Calculated properties

formula & space group & case & lab value & theory & remark & result \\
\hline
Os2SrO6 & P-31m & - & - & optB86b-vdW & - & ΔH_f -1.62 eV/atom \\
HfMoTiC3 & P3m1 & - & - & PET-OMat-S (machine-learned potential) & - & Voigt–Reuss–Hill shear modulus 51.92 GPa; E_VRH 141.1 GPa; c11 264.9 GPa; c12 186.9 GPa; c13 123.4 GPa; c33 178.4 GPa \\
TiSi & P4/mmm & at the lattice parameters of TiAl & - & OFR2 & - & density of states within about 0.2 eV of the Fermi energy 0.557 states/eV per atom \\
CuAgYMg & F-43m & - & - & r2SCAN meta-GGA & doubtful: two programs disagree under PBEsol & total EPC strength λ 0.656 \\
Cu2Al & P-3m1 & - & - & EAM (force field) & - & cell volume per atom 13.5 Å^3/atom \\
ordered Ba0.5Sr0.5AuSi2P3 & Pm & - & - & HISS & - & theoretical E_gap 1.56 eV \\
Al3CuRu2 & Amm2 & - & - & r2SCAN+D3(BJ)-ATM & - & density of states within about 0.2 eV of the Fermi energy 0.391 states/eV per atom \\
BiCu2CsCl6 & R-3 & external pressure of 1.5 GPa & - & HSE06 hybrid DFT & - & theoretical direct gap E_g,dir 3.678 eV \\
Al2Sr2Si2PN5 & P1 & - & - & r2SCAN+SOC & - & cell volume per atom 13.8 Å^3/atom \\
fct PtFe & - & uniaxial strain ∥ [100]: +1% & PtFe (P4/mmm): ordered moment = 2.8 μB (for Fe, by neutron diffraction, on a bulk sample) & r2SCAN+rVV10 & - & density of states within about 0.2 eV of the Fermi energy 0.626 states/eV per atom; mean carrier speed at the Fermi energy 5.269 10⁵ m/s; spin polarisation near the Fermi level -57.37 %; largest local spin magnetic moment μ_spin 3.256 μ_B; strain energy 1.417 meV per atom; uniaxial normal stress (compression negative) 3.222 GPa \\
NaCdCl3 & Pm-3m & - & - & DFT (PBEsol) & - & m_e* 0.24 mₑ \\
Ta3NaRb2O9 & P-3m1 & - & - & DFT-LDA & - & theoretical E_gap 2.04 eV \\
AlScO3 & P21/m & +3% (100) biaxial strain, out-of-plane dimension fixed & - & r2SCAN meta-GGA & - & average distance from each atom to its closest neighbor 1.876 Å; shortest O–neighbor distance in the first coordination shell 1.775 Å; largest O–ligand distance in the first coordination shell 2.192 Å \\
Pb2SeS3 & Pm & - & - & HSE06 hybrid DFT & - & cell volume per atom 28.9 Å^3/atom \\
ordered In0.2Al0.8P0.8As0.2 & R3m & - & - & PET-OMat-S (machine-learned potential) & - & wavenumber of the lowest-lying optical phonon at the Brillouin zone centre (negative if imaginary) 48.95 cm-1 \\
Bi2EuLi3S6 & C2/m & - & - & DFT (PBEsol) & - & polycrystalline P-wave velocity 3.824 km s⁻¹; polycrystalline shear wave velocity 2.137 km s⁻¹; Debye temperature Θ_D from the average sound velocity 258.2 K \\
Zn2AgMo & P4/mmm & - & - & PBEsol+DMFT & - & largest screened d-shell local moment in the paramagnetic phase 0.119 μ_B; largest equal-time local magnetic moment of any d shell 1.733 μ_B; quasiparticle mass enhancement 1.091 \\
Te4Sb3AsBr4 & Cm & - & - & r2SCAN+D3(BJ) & - & bulk modulus B_0 19 GPa \\
AgInSSe & R-3m & - & - & DFT (PBEsol) & - & cell volume per atom 22.4 Å^3/atom \\
Sn2ZnBeP2As2 & P1 & - & - & PET-OMat-S (machine-learned potential) & - & Voigt–Reuss–Hill shear modulus 38.83 GPa; E_VRH 96.30 GPa; ν_VRH 0.240; polycrystalline P-wave velocity 4.899 km s⁻¹; polycrystalline shear wave velocity 2.865 km s⁻¹; Debye temperature Θ_D from the average sound velocity 332.7 K \\
ScAgIn2 & Fm-3m & - & - & DFT (PBEsol) & - & polycrystalline P-wave velocity 3.462 km s⁻¹; polycrystalline shear wave velocity 1.474 km s⁻¹; Debye temperature Θ_D from the average sound velocity 180.9 K \\
GaMgLi2 & Fm-3m & - & - & HSE12s & - & density of states within about 0.2 eV of the Fermi energy 0.266 states/eV per atom; mean carrier speed at the Fermi energy 10.92 10⁵ m/s; Voigt–Reuss–Hill shear modulus 24.22 GPa; E_VRH 58.67 GPa; c11 45.04 GPa; c12 28.24 GPa \\
ZnCdSn3O8 & Cm & - & - & r2SCAN meta-GGA & doubtful & hole eff. mass (directional harmonic avg.) 2.261 mₑ \\
Cu2MgSe2 & P-3m1 & - & - & SevenNet-0 (machine-learned potential) & - & wavenumber of the lowest-lying optical phonon at the Brillouin zone centre (negative if imaginary) 72.31 cm-1 \\
RhRbS2 & R3m & - & - & r2SCAN meta-GGA & - & m_e* 0.46 mₑ \\
SnKSe2S & P-1 & - & - & DFT-LDA & - & cell volume per atom 28.1 Å^3/atom \\
Cu4PbBaO6 & C2/m & - & - & r2SCAN meta-GGA & doubtful: the cell and its end members may not have kept one structure & mixing energy relative to BaCu2O3 and PbCu2O3 in the Cmmm structure 0.708 meV per atom \\
ThSi2-type YSi2 & I41/amd & - & - & PET-OMat-S (machine-learned potential) & without LO-TO splitting & highest phonon wavenumber at q = 0 (without LO–TO splitting) 392 cm-1 \\
Pd2Au3NiCr2 & Fmmm & - & - & DFT (PBEsol) & - & mean interatomic distance between nickel and its 12 nearest neighbouring atoms 2.754 Å \\
ordered Cd0.125Hg0.5Zn0.375Te & P3m1 & - & - & DFT (PBEsol) & - & bulk modulus B_0 44 GPa \\
RhZr2Mg & P4mm & external pressure of 4.5 GPa & - & DFT (PBEsol) & without LO-TO splitting & highest phonon wavenumber at q = 0 (without LO–TO splitting) 305 cm-1 \\
ordered Sc0.5In0.25Al0.25N & P4mm & - & - & BEEF-vdW & - & hole eff. mass (directional harmonic avg.) 0.661 mₑ \\